Computed values

Calculations on a V_Sr^0 center (next to 2 Ag, 2 Ge and 8 Si) in Sr2AgGeSi2 in Fmmm, #69 (supercell size: 24 atoms) with r²SCAN yield a density of states within about 0.4 eV of the Fermi level of 0.316 states/eV per atom.

With B3LYP, we obtain for NaVF4 in P21/c, #14 (remark: doubtful) a calculated widest gap near the Fermi level of 3.248 eV.

With HSE06, we obtain for a (001) film of AuIn (around 13 angstroms thick, outermost indium swapped out for silver) a calculated band gap of 0.00 eV.

With LDA, we obtain for Mg4Sc3Ag(110) in P4/mmm, #123 (9.8 Å slab) (remark: doubtful: it includes the strain energy of another functional's geometry) a surface energy of 1.25 J/m².

Calculations on Fe3Co2 in P4/mmm with HSE06 yield a calculated band gap of 0.00 eV.

Calculations on Mg3CdTe4 in Pm-3m with LDA yield a calculated band gap of 0.00 eV. Measurements on Mg3CdTe4 (alloy, F-43m) find a band gap of 2.8 eV (film).

With v2-sregTM, we obtain for Sc8TeS3 in I4mm, #107 a density of states within about 0.4 eV of the Fermi level of 0.800 states/eV per atom.

Calculations on Ba2Ag3In6(10-10) in P-62m, #189 (14.9 Å slab) with HSE06 yield a calculated band gap of 0.00 eV.

With r2SCAN+D3(BJ), we obtain for an Y_Ca center (18-fold site) in Ca3Mg7In4 in P-1, #2 (1-in-6 replacement) a substitution energy of -0.19 eV.

With SG4, we obtain for a Mg_Sc center in ScHf2Pt2 in P4/mbm, #127 (1-in-6 replacement) a substitution energy of 0.17 eV.

Calculations on Na substituting for K in Cs5KBi2 in P-6m2 (1 in 4) with r²SCAN yield a substitution energy of 0.22 eV.

With r²SCAN, we obtain for Cs3BP2 in C2/c, #15 a calculated smallest direct gap of 2.146 eV.

With r²SCAN, we obtain for Mg4CoIr3Sn4 in I-42m a density of states within about 0.4 eV of the Fermi level of 0.414 states/eV per atom, a shear modulus (Hill average) of 39.05 GPa, a Young's modulus (Hill average) of 102.7 GPa, a highest zone-centre vibration of the computed cell of 277.9 cm⁻¹, an energy of mixing from MgCoSn and MgIrSn in the P4/nmm structure of 3.702 meV/atom and a Poisson's ratio (Hill average) of 0.315.

With HSE06, we obtain for a Zr_Se^0 center (4-fold site) in ScZr4Se8 in R-3m, #166 (supercell size: 26 atoms) a density of states within about 0.4 eV of the Fermi level of 0.352 states/eV per atom.

Calculations on Cs3IrF6 in C2/m, #12 with r2SCAN+rVV10+SOC (remark: doubtful: it includes the strain energy of another functional's geometry) yield an energy of formation of -2.54 eV per atom.

Calculations on Ni2AlP in P21/c with HISS yield a density of states within about 0.4 eV of the Fermi level of 0.201 states/eV per atom.

With r²SCAN, we obtain for a Re_Ta center in TaMoN in P4/nmm, #129 (1-in-8 replacement) a density of states within about 0.4 eV of the Fermi level of 0.319 states/eV per atom.

With LDA, we obtain for an As_Se center in K2PbSSe in P-1, #2 (1-in-6 replacement) a net spin moment of the cell of 1 μB and a largest spin moment on one atom of 0.519 μB.

Calculations on Tl2ZrF6 in P-3m1, #164 with HSE06 yield a lattice constant a of 6.232 Å, a lattice constant c of 4.922 Å, a density of 6.159 g/cm³, a mean distance to the nearest neighbour of 2.194 Å and a shortest distance between two atoms of 2.016 Å.

With EV93, we obtain for a Pb_Ta center (next to 6 C) in TaNbCN in P3m1, #156 (1-in-12 replacement) a density of states within about 0.4 eV of the Fermi level of 0.370 states/eV per atom.

Calculations on TiAgIn(11-20) in P63/mmc, #194 (4.6 Å slab) with PBEsol yield a work function of 4.45 eV.

With r²SCAN, we obtain for a Nb_Mo center (site 1 of 2) in SrMoN3 in P1, #1 (1-in-6 replacement) a calculated widest gap near the Fermi level of 0.524 eV and a calculated gap between filled and empty levels of 0.524 eV.

With r²SCAN, we obtain for Ti5Pd6Al in Immm, #71 a density of 8.221 g/cm³, a mean distance to the nearest neighbour of 2.651 Å, a lattice constant a of 4.148 Å, a lattice constant b of 7.218 Å, a lattice constant c of 12.21 Å and a mean distance from Pd to its 13 nearest neighbours of 2.836 Å.

With HISS, we obtain for the (001) surface of SnGe2 in I41/amd (18.0 Å film, hydrogen-capped) a calculated smallest direct gap of 0.763 eV.

Calculations on a B_O center (next to 1 Al and 2 W) in WAlO4 in Cmmm, #65 (25% B doping) with r2SCAN+SOC yield a density of states within about 0.4 eV of the Fermi level of 0.292 states/eV per atom.

Calculations on a Cl_Se center (site 2 of 4) in NbW3Se8 in Pmm2, #25 (1-in-16 replacement) with GFN1-xTB (tight binding) yield a density of states within about 0.4 eV of the Fermi level of 0.282 states/eV per atom.

Calculations on Hf2Mo2C3Si in P3m1 with PET-OMat-S (machine-learned potential) yield a shear modulus (Hill average) of 127.6 GPa, a Young's modulus (Hill average) of 321.4 GPa, an elastic constant C11 of 366.0 GPa, an elastic constant C12 of 137.0 GPa, an elastic constant C13 of 159.5 GPa and an elastic constant C33 of 357.3 GPa.

Calculations on CaPdAgSi2(100) in I-4m2, #119 (10.5 Å slab) with r²SCAN yield a density of states within about 0.2 eV of the Fermi level of 0.494 states/eV per atom.

With optB86b-vdW, we obtain for an Y_Sr center (9-fold site) in Sr4Ti3O10 in I4/mmm, #139 (25% Y doping) (remark: doubtful) a net spin moment of the cell of 0.283 μB and a largest spin moment on one atom of 0.129 μB.

Calculations on Pb substituting for Ca in CaWO4 in I41/a (12.5% Pb) with HSE06 yield a lattice constant a of 5.294 Å, a lattice constant c of 11.50 Å, a mean distance from the doped site to its 8 nearest neighbours of 2.580 Å and a change in volume per atom of 2.045 %.

Calculations on Cd2HgZn2Se5(11-20) in R3m, #160 (4.2 Å slab) with LDA (remark: doubtful: it includes the strain energy of another functional's geometry) yield a surface energy of 0.33 J/m².

With PBEsol+DMFT, we obtain for Pt2PdTe6 in P-31m, #162 a largest lasting moment of a d shell in the paramagnet of 0.042 μB, a largest instantaneous moment of a d shell of 0.805 μB and a mass enhancement of the quasiparticles of 1.012.